Computed values

Crystal & Space group & Theory & Average volume per atom [Å3/atom] & experimental value \\
\hline
orthorhombic W$_2$MoSi$_6$ & C222 & PBE & 13.6 & - \\
orthorhombic Sr$_2$HgBi$_2$ & Ibam & MACE-MPA-0 (machine-learned potential) & 36.7 & - \\
monoclinic ZnSnSbP & Cc & r2SCAN & 26.7 & - \\
Fe2CoPt3Ni2 & R3m & EAM (force field) & 12.5 & - \\
trigonal BaGa$_2$Au$_3$ & P-3m1 & r2SCAN & 22.4 & - \\
trigonal HgZnSeTe & P3m1 & revPBE & 31.6 & - \\
monoclinic NbMo$_5$ & P2/m & PET-MAD-S 1.6 (machine-learned potential) & 16.1 & - \\
Ti2MoWGe4Si4 & C2 & r2SCAN & 14.6 & - \\
BaAg2SnSe4 & I222 & PBE & 29.5 & volume = 27.81 Å³/atom (298 K, diffraction) \\
sphalerite (zinc sulfide) & - & PET-OMat-S (machine-learned potential) & 20.2 & volume = 19.09 Å³/atom (diffraction) \\
tetragonal Cu$_2$TlS$_2$ & I4/mmm & PET-OMat-S (machine-learned potential) & 19.8 & volume = 19.09 Å³/atom (diffraction) \\
pyrite iron disulfide & Pa-3 & PBEsol & 12.6 & volume = 13.25 Å³/atom (diffraction) \\
ZrTiO4 & C2/m & rigid-ion Morse (force field) & 13.0 & - \\
tetragonal TiRu$_2$Cu & P4/mmm & PBEsol & 13.3 & - \\
orthorhombic BaSrSi$_2$N$_4$ & Cmc2$_1$ & PET-MAD-S 1.6 (machine-learned potential) & 14.5 & - \\
orthorhombic HfTiN & Cmmm & PBEsol & 13.5 & - \\
defect chalcopyrite cadmium gallium selenide & - & PET-OMAD-S+D3(BJ) (machine-learned potential) & 24.1 & volume = 25.28 Å³/atom (diffraction) \\
hexagonal rubidium carbonate & P6$_3$/mcm & r2SCAN & 17.2 & Rb2CO3 (P21/c): volume = 17.98 Å³/atom (diffraction) \\
tetragonal lithium iron(III) oxide & I4$_1$/amd & PBEsol & 8.1 & - \\
monoclinic Ge$_4$SnSiN$_8$ & Pm & PBEsol & 12.7 & - \\
cubic Sr$_2$SnTiO$_6$ & Fm-3m & rigid-ion Morse (force field) & 12.7 & - \\
MnP-type CrP & Pnma & PBE & 12.1 & volume = 12.47 Å³/atom (diffraction) \\
monoclinic Y$_2$Sc$_2$AlN$_5$ & Cm & PBEsol & 12.1 & - \\
HfNb2CN2 & P-3m1 & PBEsol & 11.0 & - \\
orthorhombic In$_2$Al$_3$PAs$_4$ & Imm2 & PET-OMAD-S+D3(BJ) (machine-learned potential) & 23.6 & - \\
orthorhombic CoAuSi$_2$ & Pmn2$_1$ & r2SCAN & 14.0 & - \\
tetragonal TiTaRu$_2$ & P4/mmm & PET-OMat-S (machine-learned potential) & 15.3 & - \\
monoclinic Cd$_2$SSe & Cm & MACE-MPA-0+D3(BJ) (machine-learned potential) & 27.1 & - \\
cubic Zn$_4$TeS$_3$ & P-43m & PET-MAD-S 1.6+D3(BJ) (machine-learned potential) & 21.3 & - \\
Al2GaPAs2 & P1 & GFN1-xTB (tight binding) & 22.0 & - \\
rhombohedral Ag$_2$Cu$_3$Cl$_4$Br & R3m & PBE & 23.1 & - \\
tetragonal IrRh$_2$Sn & I4/mmm & PET-MAD-S 1.6 (machine-learned potential) & 15.1 & - \\